r2SCAN predicts that ScZrVB6 [P-6m2] has a shear modulus of 233 GPa and a Young's modulus of 520 GPa.

optB86b-vdW predicts that PbF₄ [I4/mmm] has a volume of 15 Å³/atom. In experiments on PbF4 (I4/mmm), the volume is 14.48 Å³/atom (diffraction).

r2SCAN+rVV10 gives P₂Se₃ [P2₁/c] a shear modulus of 12 GPa and a Young's modulus of 31 GPa.

r2SCAN gives Nd₇ThB₄₈ [Pm3̄m] a lowest plasma frequency of any direction of 5.26 eV, a highest plasma frequency of any direction of 5.26 eV, a plasma frequency along a of 5.26 eV, a plasma frequency along b of 5.26 eV, a plasma frequency along c of 5.26 eV and a root-mean-square Fermi velocity of 9.60 10⁵ m/s.

PBEsol predicts that Sc2NiIn [Fm-3m] has a shear modulus of 28 GPa and a Young's modulus of 77 GPa.

HSE06 gives CdGe₄Si₄S [R3m] a calculated least direct gap of 1.29 eV.

HSE06 gives Cs₄PbSi₃ [P4̄3n] a magnetic moment of 0.0 μB/atom.

r2SCAN, for the best-conducting or the mean polarisation gives Sc₃SiN [Pm3̄m] (remark: above a zero of ε1 at 0.75 eV that is too damped to count) an energy of the lowest plasmon for the best-conducting or the mean polarisation of 14.89 eV.

r2SCAN gives LiNiF3 [R-3c] a volume of 10 Å³/atom.

PBE0, of the electrons alone, at long wavelengths gives SrAcGaTiO₆ [F4̄3m] a birefringence of 0.000 and a refractive index of 2.112.

r2SCAN predicts that ThIr₃B [Pm3̄m] has a magnetic moment of 0.0 μB/atom.

r2SCAN gives Na₄Ca(CN₂)₃ [Im3̄m] a formation energy of -0.7 eV/atom.

G0W0 from r2SCAN gives Mg3ZnInAsSe4 [R3m] (start: r²SCAN, carriers: electrons) an electron mass by G0W0, in the lightest direction of 0.13 mₑ, an electron mass by G0W0, in the heaviest direction of 0.21 mₑ, an assured density-of-states mass of the electrons by G0W0 of 0.14 mₑ, a complexity factor of the electrons by G0W0 of 1 and an assured complexity factor of the electrons by G0W0 of 1.

r2SCAN+U+rVV10 gives LiCuO₂ [Fd3̄m] a volume of 8 Å³/atom.

r2SCAN gives RbWSbO₆ [Ima2] (temperature: 300) a lattice thermal conductivity in its best direction at 300 K by the Boltzmann equation in r2SCAN of 2.38 W/(m K), a mean lattice thermal conductivity with one isotope of each element at 300 K by the Boltzmann equation in r2SCAN of 1.98 W/(m K), a share of the heat-carrying phonons' scattering that is by four-phonon collisions at 300 K by the Boltzmann equation in r2SCAN of 17.0 %, a free path beyond which half of the heat is carried at 300 K by the Boltzmann equation in r2SCAN of 3.3 nm, a lattice thermal conductivity along a at 300 K by the Boltzmann equation in r2SCAN of 2.38 W/(m K) and a lattice thermal conductivity along b at 300 K by the Boltzmann equation in r2SCAN of 1.85 W/(m K).

r2SCAN predicts that Li2Y2MgHfZr3N8 [P1] has a formation energy of -1.6 eV/atom.